First-principles data

We ran r²SCAN+rVV10 on AgGa4P3Se2 (Cmc21) and found that its density is 4.87 g cm⁻³, its formation energy ΔEcp relative to the most competing phases is 24 meV atom⁻¹ and its cohesive energy per atom is 3.62 eV atom⁻¹. When NiB8 (P-1) is calculated with r2SCAN, the E_f is 0.00 eV atom⁻¹. When ilmenite-type TiSnO3 is calculated with r²SCAN+rVV10, the shear modulus of elasticity is 30 GPa and the Young's modulus is 73 GPa. We ran r2SCAN on GdCu3O3 (P2221) and found that its E_f is -1.61 eV atom⁻¹. When gadolinium actinium oxide (GdAc5O8) (P3m1, trigonal) is calculated with r2SCAN, the magnetic moment per atom is 0.00 μ_B/atom. When C1 Cu2 F2 O12 Si4 Zn1 (P-1, triclinic) is calculated with r²SCAN+U+rVV10, the bulk modulus B0 is 53 GPa. We ran r2SCAN on SrCr3Si (P4/nmm) and found that its E_f is -0.15 eV atom⁻¹. We ran r²SCAN+rVV10 on tin tungsten oxide (SnWO3) (P1, triclinic) and found that its E_f is -1.86 eV atom⁻¹. We ran r2SCAN on In2AlO4 (P-1) and found that its density is 6.02 g cm⁻³, its formation energy ΔEcp relative to the most competing phases is 99 meV atom⁻¹ and its cohesive energy per atom is 5.01 eV atom⁻¹. When Rb3UTe4 (P2/c) is calculated with HSE06, the calculated Eg (direct) is 1.37 eV. We ran r²SCAN+rVV10 on titanium ruthenium oxide (TiRu2O7) (Pnna, orthorhombic) and found that its density is 5.74 g cm⁻³, its formation energy ΔEcp relative to the most competing phases is 32 meV atom⁻¹ and its cohesive energy per atom is 5.56 eV atom⁻¹. We ran r2SCAN on La2Cr2B3 (C2/m) and found that its E_f is -0.26 eV atom⁻¹. When 2H-NbS2 (P63/mmc, hexagonal) is calculated with r²SCAN+rVV10, the largest local moment is 0.42 μB, the magnetisation μ0M is 0.00 T and the FM stabilisation energy against the most favourable competing order is -6 meV per magnetic atom. When magnesium rhodium arsenide (Mg2RhAs) (P63/mmc, hexagonal) is calculated with r2SCAN, the density is 5.44 g cm⁻³, the cohesive energy per atom is 3.46 eV atom⁻¹ and the Fermi-level density of states is 0.285 per eV per atom. When cesium vanadium fluoride (CsVF5) (Pnma, orthorhombic) is calculated with r²SCAN+U, the shear modulus of elasticity is 10 GPa and the Young's modulus is 26 GPa. When Fe5Si3 (Cmmm) is calculated with r2SCAN, the V/N is 10.4 A^3/atom. In experiments on Fe5Si3 (P63/mcm), the volume is 11.58 Å³/atom (diffraction). We ran diffusion Monte Carlo on cohesion (with LDA's fixed nodes, against r²SCAN) on wurtsalt ZnZrN2 (P3m1, trigonal) and found that its DMC correction to the cohesive energy is -0.13 eV atom⁻¹. We ran r2SCAN on the Ba-Cu-Ga compound BaCu3Ga5 (R-3m, rhombohedral) and found that its E_f is -0.18 eV atom⁻¹. We ran r²SCAN+rVV10 on the (10-14) surface of LiGeTe2 (R-3m) and found that its electron work function is 5.01 eV. When magnesium zirconium oxide (Mg2ZrO3) (P-3m1, trigonal) is calculated with r2SCAN, the magnetic moment per atom is 0.00 μ_B/atom. We ran LAK on rubidium potassium phosphide (Rb2KP) (F-43m, cubic) and found that its E_f is -0.28 eV atom⁻¹. When yttrium selenide (Y2Se3) (Immm, orthorhombic) is calculated with r²SCAN+rVV10, the density is 4.77 g cm⁻³ and the cohesive energy per atom is 5.54 eV atom⁻¹. As measured, Y2Se3 (Fddd) has a density of 5.13 g/cm³. We ran r²SCAN+U on SrNi2O4 (P21/m) and found that its bulk modulus B0 is 129 GPa. We ran r²SCANh on barium hafnium selenide (BaHfSe3) (Pnma, orthorhombic) and found that its calculated bandgap energy is 1.24 eV. When thallium osmium oxide (TlOsO3) (R-3, rhombohedral) is calculated with r2SCAN, the largest local moment is 1.41 μB and the magnetisation μ0M is 0.39 T. When barium chromium sulfide (Ba2CrS4) (Pnma, orthorhombic) is calculated with r2SCAN (remark: the magnetic order is undecided), the largest local moment is 1.76 μB, the magnetisation μ0M is 0.12 T and the FM stabilisation energy against the most favourable competing order is 0.0 meV per magnetic atom. We ran r²SCAN+rVV10 on Ag2 Cu2 O5 Se1 (P21/m, monoclinic) and found that its density is 5.84 g cm⁻³, its formation energy ΔEcp relative to the most competing phases is 104 meV atom⁻¹ and its cohesive energy per atom is 3.73 eV atom⁻¹. We ran r2SCAN on osmium technetium telluride (OsTcTe4) (P21/c, monoclinic) and found that its bulk modulus B0 is 120 GPa. When thorium vanadium nitride (ThVN3) (R3m, rhombohedral) is calculated with r2SCAN, the E_f is -1.44 eV atom⁻¹. We ran PBEsol on HfOs3B (Pm-3m) and found that its V/N is 13.8 A^3/atom. We ran r2SCAN on the Zr-Pd-Pt compound ZrPd4Pt (Cmmm, orthorhombic) and found that its density is 12.50 g cm⁻³, its cohesive energy per atom is 5.30 eV atom⁻¹ and its Fermi-level density of states is 0.394 per eV per atom. When magnesium gallium arsenide (MgGa2As2) (R-3m, rhombohedral) is calculated with r²SCAN+rVV10, the bulk modulus B0 is 68 GPa.